Simulation summary

Formula	Space group	System	Theory	Remark	Result	measured
titanium niobium germanide TiNbGe4	Amm2	on the lattice of TiNbSi4	DFT (PBE)	-	calculated band gap 0.00 eV	-
lanthanum chromium aluminum oxide La2CrAlO6	R-3	-	DFT (PBE)	-	hole mass (harmonic mean over directions) 2.754 m_e; largest spin moment on one atom 2.696 μB	-
titanium nitride TiN	-	at 3 GPa	revPBE	-	density of states within about 0.2 eV of the Fermi level 0.428 states/eV per atom; mean Fermi velocity 6.975 10⁵ m/s; Drude plasma energy (mean over directions) 7.636 eV; resistivity times mean free path, ρλ (mean over directions) 6.068 10⁻¹⁶ Ω m²	TiN (Fm-3m) at ambient pressure: plasma energy = 7 eV
PbSrSn2O6	I-42m	-	DFT (r2SCAN)	-	mean electron mass 0.39 electron masses	-
ScAlNb2O8	C222	+2.4% biaxial strain in the (010) plane	optB88-vdW	-	calculated smallest direct gap 1.801 eV	-
LiCrGeO4	Pnma	-	PBE+U	-	energy of formation -2.28 eV per atom	-
In4AlAs2Sb3	R3m	-	PET-OMAD-S (machine-learned potential)	-	energy of formation -0.12 eV per atom	-
silver copper bromide AgCuBr2	R3m	+1.5% uniaxial strain along [0001]	DFT (PBE)	-	calculated band gap 0.36 eV	-
lead zirconium oxide PbZrO3	Amm2	-1.5% uniaxial strain along [010]	HSE06@PBE	-	calculated smallest direct gap 3.925 eV	-
tantalum carbide TaC	P6_3/mmc	started as NiAs type	DFT (PBEsol)	-	volume 11.5 Å³ per atom	TaC (Fm-3m): volume = 11.04 Å³/atom (diffraction)
Ga3Al2NSb4	Imm2	-	PET-OMAD-S (machine-learned potential)	-	energy of formation -0.03 eV per atom	-
Ni-Mn compound NiMn	P4/mmm	-	DFT (PBEsol)	doubtful: the run may have ended in a false, metastable or unconverged electronic or spin state	density 8.612 g/cm³; mean distance to the nearest neighbour 2.478 Å; lattice constant a 2.478 Å; lattice constant c 3.569 Å; mean distance from the Ni site to its 12 nearest neighbours 2.493 Å	a = 2.61, c = 3.49 Å (diffraction)
manganese gallium nitride Mn3GaN	Pm-3m	spins ferromagnetic	DFT (PBEsol)	-	net moment 0.57 μB per atom	-
ZnAl2SiO6	P4/mmm	-	DFT (PBEsol)	-	volume 9.6 Å³ per atom	-
SnGe2Se3	P-3m1	-0.5% biaxial strain in the (0001) plane	DFT (PBE)	-	lattice constant a 4.073 Å; lattice constant c 10.11 Å; density 5.727 g/cm³; mean distance to the nearest neighbour 2.870 Å; shortest distance from Sn to its first shell of neighbours 2.992 Å; longest distance from Sn to its first shell of neighbours 2.992 Å	-
AlBN2	Cm	+1.5% uniaxial strain along [010]	DFT (PBEsol)	-	longest distance from Al to its first shell of neighbours 2.129 Å; mean transverse strain -0.286 %	-
rubidium lead iodide RbPb2I5	I4/mcm	at 4 GPa	PBE0@PBE	-	calculated smallest direct gap 3.001 eV	-
Hg8WSSe6	P3m1	-	DFT (LDA)	-	density of states within about 0.4 eV of the Fermi level 0.449 states/eV per atom	-
GaB3N2As2	P3m1	-	PET-OMAD-S (machine-learned potential)	-	lowest optical phonon at the zone centre (negative if imaginary) 104.6 cm⁻¹	-
GeSiO4	Cmmm	-	GW (G₀W₀@PBEsol)	-	calculated band gap 5.08 eV	-
HfGe2WO8	Cmm2	-	MACE-MPA-0 (machine-learned potential)	-	shear modulus (Hill average) 96.86 GPa; Young's modulus (Hill average) 247.5 GPa	-
TaNb3P4	P1	C2 order	DFT (PBE)	-	volume 16.0 Å³ per atom	-
tin magnesium oxide SnMgO2	-	2D form	DFT (r2SCAN)	-	ionization potential 5.43 eV	-
Ti8Al4CN3	P2/m	+3% biaxial strain in the (001) plane, other dimensions held	DFT (PBE)	-	energy relative to the unstrained cell 24.67 meV/atom; mean in-plane stress, positive in tension 9.366 GPa	-
zirconium indium selenide Zr2InSe3	P-3m1	-	DFT (LDA)	doubtful: it relaxed to a cell whose proportions differ from the given one's by over 8%	volume 22.2 Å³ per atom	-
chalcopyrite MgSnAs2	I-42d	-	DFT (r2SCAN)	-	shear modulus (Hill average) 25.24 GPa; Young's modulus (Hill average) 65.49 GPa; elastic constant C11 75.69 GPa; elastic constant C12 42.24 GPa; elastic constant C13 43.73 GPa	-
SbB7N8	Amm2	-	rev-vdW-DF2	-	volume 10.1 Å³ per atom	-
Pb4IBr7	Cm	-	DFT (r2SCAN)	-	volume 38.3 Å³ per atom	-
In2SeS	R3m	+1.5% biaxial strain in the (0001) plane	PET-OMAD-S+D3(BJ) (machine-learned potential)	-	lowest optical phonon at the zone centre (negative if imaginary) 30.42 cm⁻¹	-
stishovite (SiO2)	-	-	HSE06@PBE	-	calculated smallest direct gap 7.514 eV	optical gap = 8.75 eV (single crystal, 290 K, optical absorption threshold)
tungsten hafnium telluride WHf3Te8	Imm2	-	rev-vdW-DF2	-	density of states within about 0.4 eV of the Fermi level 0.573 states/eV per atom	-
Au-Sn compound AuSn4	Ccce	-	TPSS	doubtful: it includes the strain energy of another functional's geometry	energy of formation -0.11 eV per atom	AuSn4 (Aea2): formation enthalpy = -39.5 kJ/mol (by solution calorimetry)